According to r2SCAN+D3(BJ), the neutral As self-interstitial in ordered In0.75Ga0.25As0.75Sb0.25 (P1) (32-atom supercell) has a net spin moment of the cell of 1.007 μB and a largest spin moment on one atom of 0.214 μB. According to r2SCAN, a neutral Mo monovacancy (next to 6 Nb and 2 Ta) in ordered Ta0.25Nb0.75Mo (Pmmm) (32-atom supercell, referenced to the pure elements) has a formation energy of 3.3 eV. At the r2SCAN level, ordered Ba0.5Sr1.5GeAs2 (P2_1) shows a density of 4.854 g/cm³, a mean distance to the nearest neighbour of 2.703 Å, a lattice constant a of 7.501 Å, a lattice constant b of 9.439 Å, a lattice constant c of 8.490 Å and a β of the conventional cell of 105.9 °. At the HSE06 level, the (110) surface of CrTi2Te4 (C2/m) (3.6 Å film) shows an ionization energy of 5.4 eV. At the HSE06 level, a (111)-oriented surface of PPd2 (Fm-3m) (13.0 Å thick film) (remark: doubtful) shows a density of states within about 0.2 eV of the Fermi level of 0.460 states/eV per atom. According to r2SCAN+rVV10, a (110)-oriented surface of Fe2Nb2O7 (C2/m) (10.0 Å thick film) has an electron affinity of 4.2 eV. At the HSE12s level, a (010)-oriented surface of La3PSe2 (C2/m) (19.1 Å thick film) shows a work function of 2.5 eV. According to HSE12s, Hg incorporated on the Zn sublattice in CuPtSrZn (R3m) (substituted fraction x = 1/8) (remark: doubtful) has a density of states within about 0.4 eV of the Fermi level of 0.325 states/eV per atom. According to MVS, Fe incorporated on the Cu sublattice in stannite CdCu2SiTe4 (I-42m) (substituted fraction x = 1/8) has a net spin moment of the cell of 3.012 μB and a largest spin moment on one atom of 2.985 μB. According to N12, a (11-20)-oriented surface of C4HfMoZr2 (R3m) (8.1 Å thick film) has a density of states within about 0.2 eV of the Fermi level of 0.326 states/eV per atom. According to r2SCAN, a (11-20)-oriented surface of CHf2Pb (P6_3/mmc) (8.3 Å thick film) has a mean distance to the nearest neighbour of 2.414 Å, a distance between the film's outermost nuclei of 7.095 Å and a shortest distance between two atoms of 2.155 Å. At the PBEsol level, a (100)-oriented surface of ErOs2Si2 (I4/mmm) (4.1 Å thick film) shows a mean distance to the nearest neighbour of 2.518 Å, a distance between the film's outermost nuclei of 2.798 Å and a shortest distance between two atoms of 2.437 Å. According to PBEsol, a (110)-oriented surface of Mg4Pt5Ti (P4/mmm) (4.1 Å thick film) has a calculated band gap of 0.0 eV. According to r2SCAN, a (110)-oriented surface of OTi2Zn (Cmcm) (8.7 Å thick film) has a work function of 3.1 eV. According to MS-PBEl, a (010)-oriented surface of Cd2Cs2SnTe4 (C2/m) (7.0 Å thick film) has an ionization energy of 3.0 eV. According to r2SCAN, AsIn3S2 (Immm) has a lattice constant a of 3.967 Å, a lattice constant b of 5.631 Å, a lattice constant c of 12.07 Å, a density of 5.954 g/cm³, a mean distance to the nearest neighbour of 2.763 Å and a shortest distance between two atoms of 2.739 Å. At the HSE06 level, a (100)-oriented surface of PtTi5Zn2 (I4/mmm) (5.7 Å thick film) (remark: doubtful: it includes the strain energy of another functional's geometry) shows a surface energy of 1.9 J/m2. At the SCAN0 level, Sn4CdHg3Se8 (R3m) (remark: doubtful: it includes the strain energy of another functional's geometry) shows an energy of mixing from SnHgSe2 and SnCdSe2 in the R3m structure of 0.716 meV/atom. At the PET-OMAD-S+D3(BJ) (machine-learned potential) level, a (100)-oriented surface of LiNa2PSe4 (I-4) (3.6 Å thick film) shows a surface energy of 0.5 J/m2. According to r2SCAN, Ni incorporated on the Rh sublattice in PdRh2 (I4/mmm) (substituted fraction x = 1/18) (remark: doubtful: the cells may be in different spin or electronic states, so their differences needn't come from the stated change) has a substitution energy of -0.2 eV. At the r2SCAN level, Co substituting for Cu (site 1 of 2) in Cu3SbS4 (Pmn21) (1 in 12) shows a density of states within about 0.4 eV of the Fermi level of 0.422 states/eV per atom. According to r2SCAN, Ga incorporated on the Si sublattice in CoNbSi (P4/nmm) (substituted fraction x = 1/8) has a lattice constant a of 3.609 Å, a lattice constant c of 6.205 Å, a mean distance from the doped site to its 4 nearest neighbours of 2.374 Å and a change in volume per atom of 0.851 %. According to r2SCAN, a (110) thin film of PtRh8 (~11 Å thick ({100} of the parent cubic lattice), outermost Rh replaced by Co) has a net magnetic moment of 0.9 μB/atom. According to PBEsol, Li incorporated on the Pd sublattice (site 2 of 5) in HfIn3Pd12 (P4/mmm) (substituted fraction x = 1/24) has a density of states within about 0.4 eV of the Fermi level of 0.583 states/eV per atom. At the r2SCAN level, Li5O6Re (C2/m) shows a lattice constant a of 5.030 Å, a lattice constant b of 8.676 Å and a lattice constant c of 4.997 Å. In the lab, it shows a = 5.065, b = 8.731, c = 5.028 Å (298 K, neutron powder diffraction, on the paper's own axes). At the r2SCAN level, NbTi2Si3C6 (P3m1) shows a lattice constant a of 3.201 Å and a lattice constant c of 16.13 Å. According to HSE06, a neutral Ba monovacancy in BaMg2MnSe4 (P2_1/m) (32-atom supercell, referenced to the pure elements) (remark: doubtful: it includes the strain energy of another functional's geometry) has a formation energy of 6.5 eV. At the HSE06 level, Al2CuSe4 (I-42m) shows a density of states within about 0.4 eV of the Fermi level of 0.384 states/eV per atom. At the r2SCAN+rVV10 level, a neutral Th-on-K antisite defect (4-fold site) in K4O4Th (C2/m) (27-atom supercell) shows a net spin moment of the cell of 1 μB and a largest spin moment on one atom of 0.021 μB. At the HSE06 level, a (110)-oriented surface of Hf3N4Zr2 (C2/m) (9.0 Å thick film) shows a density of states within about 0.2 eV of the Fermi level of 0.375 states/eV per atom. At the PBEsol level, Hf5Sb2Sn (I4/mcm) (remark: without LO-TO splitting) shows a highest zone-center phonon frequency of 253 cm-1. At the PBEsol level, Si incorporated on the Cu sublattice in Cu2SnTe3 (Cm) (substituted fraction x = 1/10) shows a density of states within about 0.4 eV of the Fermi level of 0.389 states/eV per atom.